Relaxed structures from a DFT study of interstitial Pd in Bi2Se3 (R-3m)

They can include metastable forms and reference structures, such as a clean host or a free molecule. Learned potentials proposed many of the starting structures, and made any amorphous part.

A periodic cell (Bi38PdSe57, charge +1, atomic moments summing to 0.8 μB), relaxed in r2SCAN+rVV10:
96
Lattice="-4.1447 9.5717 -9.76 -14.5063 3.5894 0 -4.1447 11.9646 9.76" pbc="T T T"
Se -4.149 9.57 -9.75
Bi -6.21 8.38 -7.789
Bi -16.587 11.96 -7.82
Bi -12.438 11.96 -7.815
Bi -8.288 11.975 -7.794
Se -4.139 7.169 -6.251
Se -14.51 10.772 -6.258
Se -6.205 10.782 -6.252
Se -16.569 14.363 -6.275
Se -12.429 14.369 -6.271
Se -8.294 14.379 -6.269
Se -10.366 10.782 -6.244
Se -10.374 5.97 -3.508
Se -6.214 5.97 -3.516
Se -16.575 9.569 -3.501
Se -12.441 9.582 -3.508
Se -8.29 9.574 -3.518
Se -4.133 9.573 -3.515
Se -14.51 13.186 -3.504
Se -10.361 13.191 -3.508
Se -6.213 13.174 -3.511
Se -16.568 16.766 -3.495
Se -8.274 16.756 -3.489
Se -12.432 16.872 -3.495
Bi -8.292 4.776 -1.966
Bi -10.369 8.372 -1.972
Bi -6.212 8.368 -1.978
Bi -16.577 11.961 -1.951
Bi -12.437 11.988 -1.963
Bi -8.29 11.974 -1.969
Bi -18.652 15.556 -1.967
Bi -12.439 4.786 -1.927
Bi -4.142 4.791 -1.946
Bi -14.499 8.379 -1.938
Bi -14.535 15.572 -1.942
Bi -10.32 15.568 -1.929
Bi -6.216 15.552 -1.927
Bi -16.596 19.149 -1.904
Bi -8.269 19.136 -1.912
Bi -12.435 19.16 -1.737
Se -10.36 3.595 0.007
Se -6.217 3.59 0
Se -2.075 3.585 -0.006
Se -12.43 7.182 -0.009
Se -8.286 7.152 -0.045
Se -4.138 7.182 -0.023
Se -14.497 10.773 -0.003
Se -10.378 10.778 -0.036
Se -6.202 10.78 -0.041
Se -16.556 14.381 -0.029
Se -12.41 14.351 0.023
Se -8.314 14.366 -0.023
Se -18.674 17.925 0.029
Se -14.523 17.936 0.041
Se -10.347 17.938 0.036
Se -20.734 21.532 0.004
Se -16.587 21.534 0.023
Se -12.438 21.564 0.045
Bi -8.29 9.556 1.737
Bi -14.502 5.984 1.927
Bi -10.355 5.958 1.92
Bi -6.22 5.964 1.911
Bi -16.585 9.578 1.925
Bi -12.456 9.581 1.914
Bi -4.129 9.567 1.903
Bi -10.405 13.147 1.929
Bi -6.189 13.144 1.939
Bi -14.509 13.166 1.926
Bi -16.578 16.75 1.968
Bi -12.434 16.743 1.969
Bi -8.286 16.728 1.964
Bi -18.652 20.344 1.953
Bi -14.512 20.349 1.977
Se -6.241 8.406 3.44
Se -14.504 8.386 3.482
Se -10.309 8.409 3.466
Se -8.291 11.846 3.495
Se -16.585 11.97 3.48
Se -12.451 11.961 3.489
Se -18.663 15.539 3.494
Se -14.511 15.543 3.511
Se -10.364 15.525 3.507
Se -6.214 15.528 3.504
Se -16.59 19.143 3.516
Se -12.434 19.143 3.517
Pd -8.289 9.574 4.881
Se -10.339 10.738 6.319
Se -6.27 10.736 6.295
Se -14.501 10.764 6.28
Se -16.582 14.348 6.279
Se -12.431 14.336 6.269
Se -8.295 14.347 6.271
Se -18.661 17.942 6.276
Bi -14.501 13.157 7.836
Bi -10.359 13.18 7.848
Bi -6.225 13.187 7.841

A periodic cell (Bi38PdSe57, charge +3, atomic moments summing to 0.8 μB), relaxed in r2SCAN+rVV10:
96
Lattice="-4.1447 9.5717 -9.76 -14.5063 3.5894 0 -4.1447 11.9646 9.76" pbc="T T T"
Bi -6.196 8.386 -7.754
Bi -12.44 11.937 -7.816
Bi -16.594 11.962 -7.817
Bi -8.284 11.975 -7.759
Se -14.516 10.77 -6.257
Se -12.43 14.346 -6.275
Se -16.558 14.371 -6.281
Se -8.31 14.4 -6.264
Se -4.129 7.164 -6.233
Se -10.367 10.783 -6.224
Se -6.188 10.791 -6.236
Se -10.391 5.958 -3.521
Se -6.213 5.967 -3.532
Se -16.57 9.57 -3.499
Se -12.451 9.586 -3.524
Se -8.29 9.568 -3.539
Se -4.123 9.564 -3.531
Se -14.52 13.205 -3.508
Se -10.365 13.209 -3.518
Se -6.209 13.182 -3.532
Se -8.256 16.744 -3.48
Se -16.565 16.763 -3.501
Se -12.437 16.96 -3.481
Bi -8.296 4.774 -1.998
Bi -10.384 8.364 -2.003
Bi -6.221 8.359 -2.003
Bi -16.594 11.959 -1.966
Bi -12.442 11.992 -1.987
Bi -8.296 11.971 -2.005
Bi -18.672 15.546 -1.986
Bi -14.565 15.583 -1.959
Bi -12.45 4.783 -1.916
Bi -4.14 4.813 -1.941
Bi -14.493 8.376 -1.939
Bi -6.202 15.537 -1.925
Bi -10.274 15.563 -1.909
Bi -16.586 19.131 -1.896
Bi -8.245 19.112 -1.898
Bi -12.422 19.155 -1.604
Se -8.282 7.127 -0.076
Se -10.39 10.792 -0.066
Se -6.187 10.8 -0.07
Se -8.326 14.383 -0.055
Se -10.354 3.619 0.031
Se -6.217 3.589 0.002
Se -2.081 3.56 -0.028
Se -12.419 7.186 -0.008
Se -4.132 7.197 -0.017
Se -14.47 10.757 0.019
Se -16.561 14.395 -0.033
Se -18.669 17.91 0.036
Se -20.761 21.547 -0.016
Se -16.592 21.518 0.02
Se -8.306 21.528 0.011
Se -12.397 14.332 0.057
Se -14.538 17.915 0.074
Se -10.334 17.922 0.068
Se -12.443 21.587 0.079
Bi -8.303 9.558 1.607
Bi -10.341 5.931 1.909
Bi -6.25 5.942 1.908
Bi -14.491 5.984 1.919
Bi -16.6 9.587 1.931
Bi -12.479 9.603 1.901
Bi -4.139 9.583 1.9
Bi -14.522 13.178 1.927
Bi -10.451 13.151 1.912
Bi -6.159 13.133 1.961
Bi -12.428 16.744 2.007
Bi -8.282 16.723 1.989
Bi -16.56 16.758 1.989
Bi -18.636 20.344 1.97
Bi -14.504 20.356 2.007
Se -6.304 8.432 3.425
Se -14.497 8.394 3.474
Se -10.215 8.458 3.459
Se -8.287 11.755 3.483
Se -16.612 11.97 3.477
Se -12.468 11.97 3.483
Se -18.667 15.541 3.505
Se -14.516 15.533 3.533
Se -10.36 15.506 3.52
Se -6.205 15.51 3.511
Se -12.435 19.146 3.541
Se -16.602 19.151 3.535
Pd -8.29 9.572 4.881
Se -10.276 10.711 6.338
Se -6.365 10.685 6.305
Se -14.474 10.762 6.285
Se -16.588 14.338 6.289
Se -12.415 14.314 6.267
Se -8.295 14.369 6.277
Se -18.673 17.933 6.284
Bi -14.487 13.144 7.832
Bi -10.33 13.201 7.854
Bi -6.239 13.212 7.853

A periodic cell (Bi38PdSe57), relaxed in r2SCAN+rVV10:
96
Lattice="-4.1447 9.5717 -9.76 -14.5063 3.5894 0 -4.1447 11.9646 9.76" pbc="T T T"
Bi -12.416 11.966 -7.856
Bi -8.298 11.962 -7.864
Bi -16.554 11.966 -7.842
Se -4.134 7.18 -6.319
Se -14.489 10.764 -6.303
Se -10.347 10.759 -6.303
Se -6.208 10.761 -6.315
Se -16.571 14.361 -6.309
Se -12.428 14.358 -6.305
Se -8.281 14.352 -6.308
Se -6.178 6.116 -3.554
Se -10.343 5.988 -3.52
Se -16.559 9.579 -3.494
Se -12.419 9.563 -3.502
Se -8.267 9.582 -3.48
Se -4.138 9.59 -3.476
Se -14.501 13.163 -3.498
Se -10.361 13.168 -3.497
Se -6.211 13.162 -3.501
Se -16.576 16.765 -3.504
Se -12.431 16.762 -3.498
Se -8.291 16.752 -3.504
Bi -12.389 4.785 -1.957
Bi -8.232 4.755 -2.039
Bi -4.128 4.788 -1.986
Bi -14.48 8.374 -1.952
Bi -10.334 8.364 -1.959
Bi -12.426 11.959 -1.959
Bi -8.283 11.982 -1.953
Bi -6.215 15.545 -1.956
Bi -14.497 15.564 -1.961
Bi -10.357 15.567 -1.951
Bi -8.288 19.138 -1.957
Bi -16.57 19.17 -1.964
Bi -12.426 19.168 -1.96
Bi -6.195 8.439 -1.882
Bi -16.564 11.972 -1.946
Bi -18.625 15.575 -1.949
Se -10.334 3.594 -0.013
Se -6.209 3.581 0.004
Se -2.071 3.604 -0.022
Se -8.276 7.147 -0.036
Se -12.421 7.167 -0.031
Se -4.131 7.161 -0.024
Se -14.5 10.764 -0.025
Se -10.355 10.755 -0.036
Se -6.211 10.787 -0.019
Se -16.574 14.359 -0.029
Se -12.44 14.351 -0.041
Se -8.288 14.365 -0.028
Se -18.656 17.963 -0.03
Se -14.512 17.955 -0.038
Se -10.362 17.951 -0.033
Se -20.724 21.53 -0.009
Se -16.56 21.54 -0.015
Se -12.443 21.546 -0.028
Bi -10.367 13.106 1.85
Bi -12.478 16.768 1.845
Bi -14.506 5.974 1.907
Bi -10.354 5.974 1.897
Bi -6.216 5.954 1.894
Bi -8.29 9.543 1.894
Bi -16.58 9.564 1.909
Bi -12.436 9.552 1.886
Bi -4.145 9.563 1.906
Bi -14.516 13.155 1.89
Bi -6.226 13.171 1.908
Bi -16.598 16.752 1.885
Bi -8.278 16.764 1.89
Bi -18.63 20.339 1.902
Bi -14.506 20.342 1.9
Bi -10.372 20.336 1.895
Se -14.495 8.368 3.448
Se -10.356 8.368 3.441
Se -6.211 8.368 3.443
Se -12.433 11.945 3.423
Se -8.291 11.949 3.426
Se -16.575 11.964 3.449
Se -10.382 15.541 3.353
Se -18.652 15.55 3.441
Se -14.519 15.562 3.421
Se -6.216 15.565 3.444
Se -16.569 19.134 3.449
Se -12.431 19.135 3.436
Pd -10.437 15.45 5.992
Se -12.64 14.272 6.136
Se -10.356 10.772 6.236
Se -8.122 14.322 6.205
Se -14.516 10.788 6.284
Se -6.2 10.788 6.279
Se -16.564 14.337 6.288
Se -18.628 17.932 6.285
Bi -10.356 13.217 7.708
Bi -14.543 13.137 7.911
Bi -6.136 13.143 7.897
Se -18.621 15.543 9.743

A periodic cell (Bi20PdSe30), relaxed in r2SCAN+rVV10:
51
Lattice="-10.3616 3.5894 0 -4.1447 -4.7858 -9.76 -6.217 -5.9823 9.76" pbc="T T T"
Bi -12.431 -2.414 -7.801
Bi -8.274 -2.39 -7.788
Se -14.552 -3.572 -6.285
Se -6.196 -3.578 -6.254
Se -12.462 0.033 -6.252
Se -10.607 -3.803 -6.172
Pd -9.769 -1.55 -5.782
Se -16.614 -4.792 -3.492
Se -12.481 -4.821 -3.463
Se -8.295 -4.769 -3.512
Se -14.521 -1.227 -3.501
Se -6.246 -1.192 -3.498
Se -10.405 -1.167 -3.351
Bi -6.247 -5.992 -1.973
Bi -4.148 -2.372 -1.95
Bi -18.654 -5.958 -1.893
Bi -14.535 -5.997 -1.907
Bi -10.38 -5.982 -1.932
Bi -12.522 -2.418 -1.902
Bi -8.256 -2.395 -1.937
Bi -10.379 1.288 -1.874
Se -10.389 -10.737 0.019
Se -16.6 -7.189 0.015
Se -12.439 -7.151 -0.035
Se -8.289 -7.158 0.008
Se -14.539 -3.587 0
Se -10.376 -3.585 -0.004
Se -6.217 -3.589 -0.015
Se -12.458 0.016 -0.009
Se -8.301 0.027 -0.016
Se -4.162 -0.017 -0.048
Bi -12.362 -4.746 1.832
Bi -6.212 -1.27 1.831
Bi -10.366 -8.363 1.946
Bi -8.291 -4.799 1.926
Bi -14.489 -1.2 1.941
Bi -10.347 -1.174 1.915
Bi -2.088 -1.183 1.925
Bi -16.564 -4.779 1.977
Se -8.282 -2.387 3.448
Se -10.371 -5.946 3.477
Se -6.232 -5.948 3.488
Se -12.407 -2.375 3.46
Se -4.168 -2.38 3.47
Se -14.423 -5.677 3.595
Se -8.299 -7.162 6.264
Se -10.382 -3.579 6.262
Se -6.226 -3.593 6.277
Se -14.529 -3.544 6.301
Bi -12.446 -4.753 7.833
Bi -8.304 -4.765 7.814

A periodic cell (Bi20PdSe30, charge +1, atomic moments summing to 0.7 μB), relaxed in r2SCAN+rVV10 with forces of up to 0.15 eV/Å left:
51
Lattice="-10.3616 3.5894 0 -4.1447 -4.7858 -9.76 -6.217 -5.9823 9.76" pbc="T T T"
Bi -8.407 -2.395 -7.946
Bi -12.451 -2.456 -7.815
Se -14.525 -3.741 -6.262
Se -10.367 -3.631 -6.304
Se -6.42 -3.567 -6.227
Se -12.287 -0.031 -6.224
Pd -14.555 -1.109 -5.898
Se -16.622 -4.854 -3.494
Se -8.317 -4.856 -3.495
Se -12.448 -4.845 -3.501
Se -10.361 -1.267 -3.486
Se -6.236 -1.243 -3.51
Se -14.518 -1.251 -3.411
Bi -18.716 -6.051 -1.968
Bi -10.4 -6.062 -1.957
Bi -6.33 -6.078 -1.914
Bi -14.53 -6.032 -1.948
Bi -12.354 -2.464 -1.937
Bi -8.27 -2.444 -1.934
Bi -4.158 -2.366 -1.913
Bi -10.391 1.168 -1.916
Se -16.625 -7.222 -0.012
Se -12.436 -7.233 -0.016
Se -8.303 -7.24 -0.023
Se -10.38 -3.666 -0.036
Se -6.239 -3.652 -0.007
Se -14.528 -3.647 0.005
Se -4.17 -0.053 -0.021
Se -12.462 -0.04 0.002
Se -8.313 -0.048 -0.009
Se -10.392 3.549 -0.007
Bi -16.514 -4.765 1.831
Bi -12.431 -4.856 1.936
Bi -8.274 -4.845 1.933
Bi -10.379 -1.315 1.866
Bi -6.239 -1.261 1.917
Bi -14.497 -1.229 1.935
Bi -10.397 -8.414 2.035
Bi -2.106 -1.261 1.952
Se -14.537 -6.021 3.434
Se -10.363 -6.002 3.518
Se -6.22 -6.022 3.474
Se -12.44 -2.448 3.474
Se -8.31 -2.445 3.466
Se -4.171 -2.439 3.493
Se -14.554 -3.663 6.244
Se -6.251 -3.667 6.237
Se -8.316 -7.236 6.263
Se -10.39 -3.639 6.259
Bi -12.467 -4.825 7.788
Bi -8.312 -4.831 7.819

A periodic cell (Bi20PdSe30, charge +1, atomic moments summing to 0.7 μB), relaxed in r2SCAN+rVV10 with forces of up to 0.11 eV/Å left:
51
Lattice="-10.3616 3.5894 0 -4.1447 -4.7858 -9.76 -6.217 -5.9823 9.76" pbc="T T T"
Bi -12.464 -2.409 -7.811
Bi -8.274 -2.401 -7.793
Se -14.553 -3.604 -6.278
Se -10.368 -3.577 -6.265
Se -6.243 -3.575 -6.257
Se -12.459 -0.007 -6.27
Se -16.628 -4.778 -3.468
Se -12.459 -4.771 -3.51
Se -8.332 -4.805 -3.495
Se -14.547 -1.213 -3.502
Se -10.404 -1.221 -3.499
Se -6.265 -1.231 -3.492
Bi -14.548 -6 -1.98
Bi -4.195 -2.417 -1.954
Bi -10.417 1.168 -1.951
Bi -10.38 -5.996 -1.92
Bi -6.25 -5.981 -1.931
Bi -12.479 -2.393 -1.935
Bi -8.348 -2.435 -1.945
Bi -18.567 -6.065 -1.831
Se -16.626 -7.182 -0.012
Se -12.465 -7.205 -0.006
Se -8.325 -7.199 -0.011
Se -14.545 -3.594 -0.008
Se -10.397 -3.604 -0.023
Se -6.246 -3.571 -0.005
Se -12.467 0.021 0.014
Se -8.319 -0.006 -0.005
Se -4.182 0.007 -0.004
Se -0.025 -0.008 0.002
Bi -10.391 -8.39 1.927
Bi -8.322 -4.873 1.89
Bi -12.46 -4.824 1.891
Bi -14.58 -1.214 1.899
Bi -10.49 -1.197 1.9
Bi -6.14 -1.159 1.897
Bi -2.09 -1.212 1.931
Bi -16.598 -4.803 1.954
Se -12.491 -2.378 3.449
Se -8.311 -2.402 3.371
Se -14.518 -5.97 3.492
Se -10.39 -5.976 3.477
Se -6.248 -5.982 3.491
Se -4.157 -2.385 3.478
Pd -8.495 -2.891 5.798
Se -10.802 -3.494 6.116
Se -8.323 -7.226 6.231
Se -6.124 -3.604 6.239
Se -14.539 -3.632 6.315
Bi -8.241 -4.844 7.756
Bi -12.55 -4.904 7.912

A periodic cell (Bi20PdSe30, charge +1, atomic moments summing to 0.7 μB), relaxed in r2SCAN+rVV10:
51
Lattice="-10.3616 3.5894 0 -4.1447 -4.7858 -9.76 -6.217 -5.9823 9.76" pbc="T T T"
Bi -12.431 -2.443 -7.843
Bi -8.297 -2.402 -7.831
Se -14.497 -3.583 -6.275
Se -10.376 -3.589 -6.273
Se -6.219 -3.598 -6.282
Se -12.448 -0.048 -6.288
Se -1.974 -1.783 -3.729
Se -16.571 -4.791 -3.471
Se -12.445 -4.79 -3.474
Se -8.296 -4.807 -3.506
Se -14.559 -1.265 -3.483
Se -10.32 -1.233 -3.474
Se -6.243 -1.229 -3.507
Bi -4.12 -2.426 -2.007
Bi -18.645 -5.976 -1.93
Bi -10.362 -5.963 -1.92
Bi -6.262 -5.981 -1.941
Bi -14.496 -5.878 -1.852
Bi -12.413 -2.376 -1.935
Bi -8.269 -2.431 -1.932
Bi -10.263 1.135 -1.882
Se -16.58 -7.195 -0.009
Se -8.309 -7.2 0.01
Se -14.507 -3.628 -0.004
Se -10.39 -3.587 0.018
Se -6.194 -3.587 -0.012
Se -12.439 -0.015 0
Se -8.298 -0.029 -0.011
Se -4.138 -0.009 0.001
Se -0.037 -0.01 -0.031
Se -12.434 -7.106 0.056
Bi -10.359 -8.454 1.902
Bi -16.592 -4.797 1.937
Bi -8.224 -4.761 1.872
Bi -12.507 -4.729 1.937
Bi -10.374 -1.216 1.944
Bi -6.2 -1.2 1.938
Bi -2.07 -1.209 1.924
Bi -14.495 -1.152 1.959
Se -10.355 -5.975 3.386
Se -14.532 -5.976 3.494
Se -6.213 -5.972 3.48
Se -8.282 -2.4 3.48
Se -4.154 -2.382 3.507
Se -12.457 -2.34 3.52
Pd -9.465 -5.802 5.707
Se -10.445 -3.553 6.233
Se -14.505 -3.618 6.291
Se -6.221 -3.576 6.298
Bi -12.421 -4.791 7.834
Bi -8.297 -4.669 7.883

A periodic cell (Bi20PdSe30, charge +1, atomic moments summing to 0.8 μB), relaxed in r2SCAN+rVV10:
51
Lattice="-10.3616 3.5894 0 -4.1447 -4.7858 -9.76 -6.217 -5.9823 9.76" pbc="T T T"
Bi -12.41 -2.405 -7.813
Bi -8.288 -2.393 -7.801
Se -14.502 -3.599 -6.268
Se -10.351 -3.604 -6.258
Se -6.198 -3.58 -6.27
Se -12.435 0.011 -6.26
Se -16.571 -4.811 -3.5
Se -12.437 -4.801 -3.508
Se -8.313 -4.8 -3.497
Se -14.52 -1.187 -3.509
Se -10.37 -1.192 -3.498
Se -6.232 -1.2 -3.501
Bi -14.48 -5.959 -1.954
Bi -6.222 -5.987 -1.966
Bi -12.462 -2.387 -1.952
Bi -8.31 -2.39 -1.958
Bi -4.191 -2.38 -1.963
Bi -10.316 1.197 -1.95
Bi -18.61 -5.999 -1.916
Bi -10.369 -5.965 -1.928
Se -16.564 -7.169 0.026
Se -12.431 -7.167 0.026
Se -8.296 -7.195 -0.032
Se -14.526 -3.603 -0.031
Se -10.398 -3.561 -0.024
Se -6.19 -3.564 -0.045
Se -12.448 -0.026 0.02
Se -8.28 0.021 -0.025
Se -4.176 -0.029 0.039
Se -10.331 3.557 0.018
Bi -8.327 -4.802 1.756
Bi -10.359 -8.398 1.92
Bi -16.609 -4.812 1.947
Bi -12.481 -4.773 1.911
Bi -14.51 -1.184 1.908
Bi -10.411 -1.201 1.944
Bi -6.175 -1.215 1.955
Bi -2.056 -1.204 1.953
Se -10.365 -5.966 3.424
Se -14.519 -5.962 3.494
Se -6.297 -5.916 3.467
Se -8.313 -2.484 3.498
Se -12.457 -2.36 3.484
Se -4.134 -2.394 3.495
Pd -8.292 -4.789 4.877
Se -8.27 -7.093 6.255
Se -10.286 -3.66 6.287
Se -14.487 -3.626 6.27
Se -6.219 -3.611 6.328
Bi -12.434 -4.803 7.846
Bi -8.256 -4.776 7.998

A periodic cell (Bi20PdSe30, charge +4), relaxed in HSE06:
51
Lattice="-10.3616 3.5894 0 -4.1447 -4.7858 -9.76 -6.217 -5.9823 9.76" pbc="T T T"
Bi -8.379 -2.319 -7.856
Bi -12.497 -2.448 -7.843
Se -14.455 -3.65 -6.268
Se -10.372 -3.539 -6.309
Se -5.98 -3.42 -6.338
Se -12.618 0.17 -6.307
Pd -4.14 -2.394 -4.885
Se -16.636 -4.757 -3.528
Se -12.437 -4.75 -3.505
Se -8.332 -4.738 -3.503
Se -6.022 -1.365 -3.462
Se -10.303 -1.261 -3.454
Se -14.455 -0.951 -3.482
Bi -6.33 -5.94 -2.05
Bi -18.705 -5.983 -2.008
Bi -10.426 -6 -1.987
Bi -14.558 -5.917 -2.002
Bi -12.32 -2.403 -1.965
Bi -8.29 -2.467 -1.877
Bi -10.263 1.126 -1.911
Bi -4.14 -2.391 -1.568
Se -12.489 -7.2 -0.138
Se -8.181 -7.108 -0.13
Se -10.37 -3.557 -0.146
Se -10.372 3.53 -0.073
Se -16.521 -7.26 -0.026
Se -8.341 0.079 0.019
Se -6.319 -3.662 0.123
Se -14.49 -3.622 0.136
Se -12.371 0.021 0.132
Se -4.126 0.058 0.066
Bi -10.36 -8.383 1.559
Bi -16.564 -4.713 1.869
Bi -12.545 -4.779 1.957
Bi -8.166 -4.827 2.044
Bi -10.299 -1.262 1.996
Bi -1.973 -1.266 1.955
Bi -14.438 -1.184 1.979
Bi -6.159 -1.2 2.001
Se -10.406 -6.231 3.472
Se -6.169 -6.033 3.498
Se -14.557 -5.919 3.454
Se -12.422 -2.429 3.495
Se -8.227 -2.423 3.523
Se -4.098 -2.35 3.498
Se -8.521 -7.347 6.331
Se -14.488 -3.64 6.298
Se -6.253 -3.633 6.251
Se -10.405 -3.531 6.262
Bi -12.367 -4.733 7.834
Bi -8.375 -4.715 7.799

A periodic cell (Bi20PdSe30, charge +3, net moment 1 μB), relaxed in HSE06:
51
Lattice="-10.3616 3.5894 0 -4.1447 -4.7858 -9.76 -6.217 -5.9823 9.76" pbc="T T T"
Bi -12.459 -2.43 -7.853
Bi -8.36 -2.323 -7.847
Se -12.525 0.081 -6.372
Se -14.457 -3.633 -6.279
Se -10.358 -3.549 -6.304
Se -5.999 -3.454 -6.332
Pd -4.142 -2.394 -4.884
Se -16.624 -4.765 -3.515
Se -12.443 -4.751 -3.486
Se -8.331 -4.76 -3.508
Se -10.304 -1.26 -3.456
Se -14.473 -0.943 -3.497
Se -6.12 -1.282 -3.395
Bi -6.329 -5.934 -2.051
Bi -18.69 -5.984 -1.99
Bi -10.414 -5.991 -1.973
Bi -14.549 -5.929 -1.986
Bi -12.322 -2.397 -1.93
Bi -8.292 -2.438 -1.876
Bi -10.285 1.122 -1.92
Bi -4.154 -2.374 -1.614
Se -12.469 -7.197 -0.108
Se -8.193 -7.103 -0.123
Se -10.418 -3.567 -0.102
Se -10.366 3.53 -0.068
Se -16.528 -7.214 0.014
Se -8.332 0.035 -0.021
Se -6.305 -3.666 0.115
Se -14.443 -3.613 0.095
Se -12.391 0.017 0.1
Se -4.132 0.058 0.061
Bi -10.342 -8.393 1.607
Bi -12.535 -4.781 1.923
Bi -16.572 -4.741 1.868
Bi -8.171 -4.838 2.042
Bi -10.313 -1.253 1.977
Bi -1.978 -1.257 1.954
Bi -14.443 -1.186 1.967
Bi -6.168 -1.193 1.982
Se -14.557 -5.918 3.444
Se -10.386 -6.236 3.492
Se -6.166 -6.007 3.499
Se -12.417 -2.429 3.482
Se -8.234 -2.415 3.504
Se -4.106 -2.352 3.483
Se -8.499 -7.318 6.322
Se -14.501 -3.631 6.302
Se -6.251 -3.632 6.272
Se -10.403 -3.547 6.268
Bi -12.397 -4.751 7.846
Bi -8.381 -4.729 7.798

A periodic cell (Bi20PdSe30, charge +2, net moment 2 μB), relaxed in HSE06:
51
Lattice="-10.3616 3.5894 0 -4.1447 -4.7858 -9.76 -6.217 -5.9823 9.76" pbc="T T T"
Bi -12.462 -2.443 -7.841
Bi -8.33 -2.359 -7.835
Se -14.472 -3.637 -6.283
Se -10.361 -3.574 -6.308
Se -6.094 -3.52 -6.342
Se -12.545 0.07 -6.338
Pd -4.141 -2.413 -4.876
Se -16.615 -4.787 -3.483
Se -12.44 -4.782 -3.463
Se -8.31 -4.791 -3.465
Se -10.331 -1.271 -3.437
Se -6.098 -1.306 -3.413
Se -14.472 -1.098 -3.432
Bi -18.678 -6.004 -1.966
Bi -14.543 -5.959 -1.966
Bi -10.396 -6.001 -1.951
Bi -6.269 -5.97 -1.979
Bi -8.284 -2.458 -1.884
Bi -12.372 -2.413 -1.92
Bi -10.315 1.124 -1.917
Bi -4.131 -2.41 -1.651
Se -12.472 -7.198 -0.077
Se -8.236 -7.16 -0.068
Se -10.353 -3.601 -0.052
Se -16.552 -7.233 -0.003
Se -8.309 0.015 0.012
Se -10.367 3.53 -0.045
Se -14.509 -3.618 0.06
Se -6.262 -3.649 0.076
Se -12.387 -0.021 0.084
Se -4.131 0.019 0.054
Bi -10.367 -8.4 1.659
Bi -16.577 -4.762 1.892
Bi -12.489 -4.806 1.928
Bi -8.229 -4.839 1.987
Bi -10.32 -1.261 1.974
Bi -2.008 -1.253 1.954
Bi -14.462 -1.218 1.959
Bi -6.181 -1.215 1.974
Se -10.389 -6.122 3.44
Se -14.53 -5.947 3.447
Se -6.187 -6.017 3.472
Se -12.421 -2.438 3.472
Se -8.246 -2.432 3.49
Se -4.112 -2.387 3.474
Se -8.405 -7.288 6.349
Se -14.5 -3.646 6.318
Se -10.386 -3.582 6.29
Se -6.242 -3.636 6.295
Bi -12.397 -4.775 7.85
Bi -8.347 -4.771 7.814

A periodic cell (Bi20PdSe30, charge +1, net moment 1 μB), relaxed in HSE06:
51
Lattice="-10.3616 3.5894 0 -4.1447 -4.7858 -9.76 -6.217 -5.9823 9.76" pbc="T T T"
Bi -12.424 -2.42 -7.869
Bi -8.301 -2.36 -7.834
Se -12.444 0.007 -6.39
Se -14.48 -3.602 -6.305
Se -10.351 -3.574 -6.319
Se -6.124 -3.53 -6.329
Pd -4.141 -2.393 -4.883
Se -16.603 -4.777 -3.471
Se -12.439 -4.768 -3.458
Se -8.301 -4.794 -3.475
Se -14.489 -1.084 -3.471
Se -10.342 -1.228 -3.449
Se -6.199 -1.205 -3.378
Bi -18.672 -5.979 -1.95
Bi -14.525 -5.95 -1.957
Bi -6.259 -5.945 -1.982
Bi -10.378 -5.97 -1.941
Bi -12.391 -2.382 -1.914
Bi -8.295 -2.402 -1.895
Bi -10.342 1.166 -1.933
Bi -4.159 -2.366 -1.74
Se -12.45 -7.183 -0.051
Se -8.245 -7.142 -0.059
Se -16.562 -7.182 0.018
Se -14.469 -3.598 0.019
Se -10.392 -3.582 -0.026
Se -12.409 0.003 0.042
Se -8.298 0.002 -0.026
Se -4.138 0.03 0.034
Se -10.361 3.559 -0.04
Se -6.254 -3.628 0.051
Bi -10.34 -8.404 1.733
Bi -16.564 -4.779 1.887
Bi -12.47 -4.799 1.906
Bi -14.481 -1.21 1.933
Bi -10.336 -1.23 1.949
Bi -6.189 -1.203 1.943
Bi -2.014 -1.225 1.938
Bi -8.24 -4.824 1.974
Se -14.519 -5.949 3.444
Se -4.117 -2.379 3.446
Se -10.371 -6.097 3.463
Se -6.197 -5.976 3.467
Se -12.423 -2.413 3.45
Se -8.258 -2.403 3.464
Se -8.375 -7.24 6.321
Se -14.51 -3.606 6.311
Se -10.378 -3.578 6.298
Se -6.237 -3.605 6.306
Bi -8.339 -4.76 7.815
Bi -12.437 -4.759 7.861

A periodic cell (Bi20PdSe30), relaxed in HSE06:
51
Lattice="-10.3616 3.5894 0 -4.1447 -4.7858 -9.76 -6.217 -5.9823 9.76" pbc="T T T"
Bi -12.418 -2.467 -7.934
Bi -8.282 -2.394 -7.842
Se -14.476 -3.599 -6.35
Se -10.356 -3.6 -6.349
Se -6.212 -3.58 -6.31
Se -12.427 -0.148 -6.254
Se -16.59 -4.8 -3.46
Se -8.307 -4.803 -3.473
Se -12.443 -4.789 -3.45
Se -14.52 -1.199 -3.444
Se -10.36 -1.211 -3.449
Se -6.22 -1.215 -3.438
Bi -18.653 -5.967 -1.909
Bi -14.512 -5.978 -1.937
Bi -10.361 -5.985 -1.913
Bi -6.251 -5.989 -1.942
Bi -12.438 -2.397 -1.932
Bi -8.302 -2.415 -1.94
Bi -4.195 -2.418 -1.883
Bi -10.322 1.192 -1.907
Se -10.351 -10.754 0
Se -16.571 -7.167 -0.005
Se -12.426 -7.183 -0.01
Se -8.297 -7.18 -0.036
Se -14.537 -3.585 -0.014
Se -10.352 -3.596 -0.019
Se -6.232 -3.608 -0.013
Se -12.414 0.002 0.004
Se -8.274 -0.02 -0.017
Se -4.137 -0.002 0.011
Bi -12.5 -4.75 1.809
Bi -14.456 -1.159 1.822
Bi -10.342 -1.234 1.923
Bi -6.183 -1.227 1.925
Bi -2.037 -1.181 1.913
Bi -10.324 -8.358 1.994
Bi -16.623 -4.775 1.997
Bi -8.297 -4.83 2.017
Se -14.492 -5.958 3.419
Se -12.441 -2.379 3.39
Se -4.109 -2.387 3.424
Se -10.521 -5.882 3.515
Se -6.065 -5.904 3.522
Se -8.266 -2.387 3.464
Pd -8.315 -7.139 3.737
Se -14.497 -3.614 6.323
Se -10.357 -3.591 6.322
Se -6.225 -3.599 6.321
Se -8.29 -7.188 6.38
Bi -12.423 -4.779 7.849
Bi -8.286 -4.755 7.876
